Simulation summary

With PBE, we obtain for In4PAsSb2 [#6] an E_form of -0.16 eV per atom.

Calculations on BiPdCuAg [#216] with LAK yield an electronic density of states near the Fermi level (within about 0.2 eV) of 0.294 states/eV per atom and a ⟨vF⟩ of 7.883 10⁵ m/s.

Experimentally, LuS (Fm-3m) has a = 5.356 Å (diffraction). Calculations on rock-salt lutetium monosulfide with PBEsol yield a ρ of 9.182 g cm⁻³, a ⟨dNN⟩ of 2.655 Å, a length of lattice vector a of 5.310 Å and a Lu-site bond length averaged over the 6 nearest neighbours of 2.655 Å.

Calculations on VNb3O8 [#21] with BLYP (remark: doubtful: it includes the strain energy of another functional's geometry) yield an E_form of -2.56 eV per atom.

With r²SCAN, we obtain for Al3CuPtTi [#38] (at a pressure of 1.5 GPa) a length of lattice vector a of 3.891 Å, a b of 3.696 Å, a c-axis lattice parameter of 11.95 Å, a ρ of 7.485 g cm⁻³, a ⟨dNN⟩ of 2.671 Å and a shortest bond length from Al to its first coordination sphere of 2.645 Å.

Calculations on Zr2CB [#123] with PBEsol yield an electronic density of states near the Fermi level (within about 0.2 eV) of 0.352 states/eV per atom, a ⟨vF⟩ of 6.844 10⁵ m/s, a Hill-averaged shear modulus GH of 126.1 GPa, a Hill Young's modulus EH of 312.5 GPa, a stiffness matrix element C11 of 356.0 GPa and a stiffness matrix element C12 of 155.1 GPa.

Calculations on ScInO3 [#146] with PBEsol yield a ρ of 5.358 g cm⁻³, a ⟨dNN⟩ of 2.085 Å, a length of lattice vector a of 5.445 Å, a c-axis lattice parameter of 15.05 Å and a Sc-site bond length averaged over the 6 nearest neighbours of 2.131 Å.

With r²SCAN, we obtain for MgCo6Si6 [P6/mmm] an electronic density of states near the Fermi level (within about 0.4 eV) of 0.379 states/eV per atom.

Calculations on SnGe [#186] with GFN1-xTB (tight binding) yield an energy relative to the P2/c phase of 141.0 meV per atom.

With r²SCAN, we obtain for SnSi4 [#74] a computed electronic band gap of 0.21 eV.

With PBEsol, we obtain for NbScC2 [#166] (+1% isotropic strain within the (0001) plane) an electronic density of states near the Fermi level (within about 0.2 eV) of 0.162 states/eV per atom, a ⟨vF⟩ of 5.203 10⁵ m/s, an E(ε) − E(0) of 3.464 meV per atom and a mean in-plane normal stress in the tension-positive convention of 4.903 GPa.

Calculations on In4Te2SeS [#156] (0% unlike-species pairs, P3m1 ordering) with LDA yield a cell volume per atom of 30.4 Å³/atom.